Computed values

r2SCAN0 run on barium disilicate (Pnma) finished: optical dielectric constant = 2.49
RPBE run on LiMgPO4 (Pnma) finished: optical dielectric constant = 2.65
PBE0 run on brucite magnesium hydroxide finished: optical dielectric constant = 2.41 [measured: electronic permittivity 2.5 (brucite, single crystal, along c, square of measured refractive index)]
PBE0 run on ZrCa₃Si₂O₉ (P2₁/c) finished: optical dielectric constant = 2.97
DFT (PBEsol) run on scheelite-type SrMoO4 (I41/a) finished: optical dielectric constant = 3.75
BLYP run on fluorite cadmium fluoride (Fm3̄m) finished: optical dielectric constant = 2.84 [measured: electronic permittivity 2.4]
DFT (PBEsol) run on layered perovskite strontium pyroniobate (Cmc2₁) finished: optical dielectric constant = 4.83
r2SCAN+D3 run on NbInCa₂O₆ (P2₁/c) finished: optical dielectric constant = 4.38
HSEsol run on beryllium aluminum silicate (P6/mcc) finished: optical dielectric constant = 2.40
B3LYP run on rock-salt YbS (Fm-3m) finished: optical dielectric constant = 5.87
HSE06+D3 run on cubic scandium oxide finished: optical dielectric constant = 3.92 [measured: electronic permittivity 4 (square of refractive index)]
DFT (PBE) run on perovskite potassium tantalate finished: optical dielectric constant = 5.41 [measured: electronic permittivity 4.3 (single crystal, infrared reflectivity)]
DFT (PBE) run on alpha-Bi₂O₅Se (Aem2) finished: optical dielectric constant = 4.96
RPBE run on CsCl-type CsBr (Pm-3m) finished: optical dielectric constant = 2.65 [measured: electronic permittivity 2.8 (CsCl type, infrared reflectivity oscillator fit)]
DFT (PBEsol) run on α-niobium dioxide, on the r2SCAN structure (remark: on the structure from r²SCAN) finished: optical dielectric constant = 13.6 [measured: electronic permittivity 7.2 (low-temperature phase (distorted rutile), in the basal plane, 298 K, IR reflectance oscillator fit)]
hybrid DFT (HSE06) run on lithium copper vanadate (Imma), on the r2SCAN+D4 structure (remark: on the structure from r²SCAN+D4) finished: optical dielectric constant = 4.26
DFT (r2SCAN) run on bismuth telluroiodide (P3m1) finished: optical dielectric constant = 9.43 [measured: electronic permittivity 19 (in the basal plane)]
DFT-LDA run on rock-salt BaSe (Fm-3m) finished: optical dielectric constant = 5.63 [measured: electronic permittivity 4.97 (rock-salt)]
hybrid DFT (HSE06) run on nickel tungstate (P2/c) finished: optical dielectric constant = 4.86
DFT (r2SCAN) run on Ca2AlTaO6 (P21/c) finished: optical dielectric constant = 4.00
r2SCAN+D3 run on altaite (lead telluride) finished: optical dielectric constant = 23.4 [measured: electronic permittivity 33 (cubic)]
DFT (PBE) run on BaSm2ZnO5 (Pnma) finished: optical dielectric constant = 4.65
DFT (r2SCAN) run on BaEr2ZnO5 (Pnma), on the r2SCAN+rVV10 structure finished: optical dielectric constant = 4.20
HSE06+D3 run on MgAl2O4 spinel (Fd-3m) finished: optical dielectric constant = 2.86 [measured: electronic permittivity 2.95 (square of refractive index, labelled sodium D line)]